Computed values

Within TPSS, HfTi3O8 (space group C2/m) (+1.5% shear strain between [100] and [010]) is found to have a calculated direct gap Eg,dir of 2.068 eV.
Within GW (G0W0 from PBEsol), tetragonal Ag1 Cl1 Cs1 F1 (space group P4/mmm) is found to have a calculated direct gap Eg,dir of 2.954 eV.
InGa3As4 (space group P3m1) was studied in hybrid DFT (HSE06), where its calculated direct gap Eg,dir equals 0.497 eV. Measurements on In0.25Ga0.75As (alloy, F-43m) find a band gap of 1.18 eV (film, strained on GaAs, optical measurement).
Within hybrid DFT (HSE06), hexagonal In1 Te1 (space group P63/mmc) (using the InSe cell parameters) is found to have a calculated direct gap Eg,dir of 1.908 eV. When unstrained In1 Te1 (tetragonal TlSe-type, I4/mcm) is measured, the band gap is 0.4 eV (77 K, scanning tunnelling spectroscopy).
TiSiC2 (space group R3m) was studied in DFT (r2SCAN), where its calculated direct gap Eg,dir equals 1.634 eV.
A sheet of GeSb2Se4 was studied in HSEsol, where its calculated direct gap Eg,dir equals 0.558 eV.
3C-SiC ((001)-plane biaxial strain: -2%) was studied in DFT (PBE), where its calculated direct gap Eg,dir equals 4.569 eV. As measured, unstrained SiC (3C, F-43m) has a smallest direct gap of 6.0 eV (298 K).
monoclinic Cl4 Sn1 (space group C2/c) was studied in hybrid DFT (HSE06), where its calculated direct gap Eg,dir equals 3.530 eV.
rhombohedral Al2 La1 S6 Y1 (space group R32) was studied in HSE06@PBE, where its calculated direct gap Eg,dir equals 2.377 eV.
tetragonal Ba1 O6 Pb1 Sn2 (space group P4/mmm) (+1% [001] uniaxial strain) was studied in GW (G0W0 from PBE), where its calculated direct gap Eg,dir equals 3.062 eV.
Within PBE0@PBE, orthorhombic K2 Nb1 O6 Sb1 (space group Pmm2) ((100)-plane biaxial strain: -3%) is found to have a calculated direct gap Eg,dir of 4.358 eV.
monoclinic Ge1 Hf1 N8 Si4 (space group Pm) was studied in DFT (PBE), where its calculated direct gap Eg,dir equals 2.991 eV.
Within DFT (PBE), rhombohedral ordered In0.5GaAl0.5S3 (space group R3) is found to have a calculated direct gap Eg,dir of 1.214 eV.
Within DFT (PBEsol), rhombohedral Al4 Cl7 (space group R-3m) (at p = 4 GPa) is found to have a calculated direct gap Eg,dir of 2.278 eV.
Within GW (G0W0 from PBE), trigonal Al1 Ga1 In1 P3 (space group P3m1) (+3% (0001) biaxial strain, out-of-plane dimension fixed) is found to have a calculated direct gap Eg,dir of 1.556 eV.
Within PBE+U, tetragonal O2 Pb1 S1 Ti1 (space group P4/mmm) is found to have a calculated direct gap Eg,dir of 0.574 eV.
Within LDA (VWN), tetragonal Ba2 O6 Pb1 Zr1 (space group I4/m) is found to have a calculated direct gap Eg,dir of 2.153 eV.
BaFCl (space group P4/nmm) (+0.75% biaxial strain in the (001) plane) was studied in HSE06@PBE, where its calculated direct gap Eg,dir equals 6.855 eV.
Within DFT (PBE), monoclinic ordered GeS0.375Se0.25Te0.375 (space group C2/m) (at p = 3 GPa) (remark: doubtful: the gap is so narrow that the bands may be crossed or inverted) is found to have a calculated direct gap Eg,dir of 0.038 eV.
rhombohedral Al1 Ga1 O3 (space group R-3) ((0001)-plane biaxial strain: -3%) was studied in DFT-LDA, where its calculated direct gap Eg,dir equals 4.554 eV. As measured, Al1 Ga1 O3 (alloy, R-3c) has a band gap of 6.45 eV (film, XPS energy-loss onset).
SnGeSeS3 (space group P1) was studied in DFT (PBE), where its calculated direct gap Eg,dir equals 1.804 eV.
tetragonal ordered Cs0.5Rb0.5Cl (space group P4/mmm) ((001)-plane biaxial strain: -1%) was studied in PBE+D3(BJ), where its calculated direct gap Eg,dir equals 4.983 eV.
Mg2InGaO5 (space group P63/mmc) was studied in DFT (PBE), where its calculated direct gap Eg,dir equals 2.094 eV.
tetragonal La1 Na1 O6 Ti2 (space group I-42m) was studied in hybrid DFT (HSE06), where its calculated direct gap Eg,dir equals 3.625 eV.
Within hybrid DFT (HSE06), InAl2GaO6 (space group R3) (+2% biaxial strain in the (0001) plane) is found to have a calculated direct gap Eg,dir of 4.296 eV.
Within hybrid DFT (HSE06), a sheet of ordered In0.5Ga0.5S0.25Se0.75 is found to have a calculated direct gap Eg,dir of 2.475 eV.
zincblende MgSe was studied in DFT (PBEsol), where its calculated direct gap Eg,dir equals 2.527 eV. In the lab, it shows a band gap of 4.05 eV (zinc blende, 300 K).
Within HSE06@PBE, CaGaGeH (space group P3m1) (-1% biaxial strain in the (0001) plane) is found to have a calculated direct gap Eg,dir of 1.654 eV.
rhombohedral Al1 La1 O6 Sc2 (space group R3) was studied in BLYP, where its calculated direct gap Eg,dir equals 4.393 eV.
orthorhombic Al3 As2 P1 (space group Imm2) (+1% [100] uniaxial strain) was studied in PBEsol0, where its calculated direct gap Eg,dir equals 3.042 eV.
trigonal Cd1 Ge2 I6 (space group P-3m1) (shear strain of +1.5% between the [11-20] and [1-100] directions) was studied in DFT-LDA, where its calculated direct gap Eg,dir equals 1.946 eV.
Within PBEsol+U, monoclinic ordered Hf0.5Ti0.5O2 (space group P21/c) is found to have a calculated direct gap Eg,dir of 2.472 eV.